Simulation summary

When CaPdAlGe (R3m) is calculated with r2SCAN+D3(BJ)-ATM, the calculated electronic band gap is 0.0 eV.
As measured, MgO (Fm-3m) has an exciton binding of 0.08 eV (by optical reflectance) and a refractive index of 1.736 (visible spectrum). When magnesium oxide (MgO) (F-43m) is calculated with HSE06+BSE, the binding energy of the lowest zero-momentum exciton is 0.660 eV, the excitation energy of the lowest-lying bright excitonic state is 4.532 eV and the index of refraction n at a wavelength of 589 nm accounting for electron-hole attraction is 1.826.
We ran PBEsol on Ti6Nb2MoNi3 (Cmmm) (remark: doubtful: it relaxed to a cell whose proportions differ from the given one's by over 8%) and found that its K0 is 161 GPa.
We ran rev-vdW-DF2 on Te2P2Se (R-3m) and found that its elastic tensor component C33 is 43.36 GPa, its elastic tensor component C44 is 19.82 GPa and its ν (Hill average) is 0.230.
When SrZn5 (P6/mmm) is calculated with SevenNet-l3i5 (machine-learned potential), the formation energy is -0.2 eV per atom.
In the lab, Zn0.6Mg0.4O (alloy, wurtzite, P63mc) shows an optical gap of 4.35 eV (film, 298 K, approximate, excitonic absorption edge, barrier layers, optical transmittance). We ran PBEsol on Mg2Zn3O5 (R3m) and found that its calculated smallest direct gap is 1.216 eV.
When Hf2NbN3 (Immm) is calculated with r²SCAN, the average volume per atom is 11 Å³ per atom.
We ran MACE-MPA-0 (machine-learned potential) on Cs2Zn2AsP (C2/m) and found that its shear modulus (VRH average) is 21.09 GPa, its VRH Young's modulus is 51.44 GPa, its highest Gamma-point phonon wavenumber of the calculated cell is 275.9 cm⁻¹, its alloy formation enthalpy from the P63/mmc parent compounds CsZnP and CsZnAs is 1.643 meV/atom, its ν (Hill average) is 0.220 and its longitudinal wave velocity of the polycrystalline aggregate is 3.606 km s⁻¹.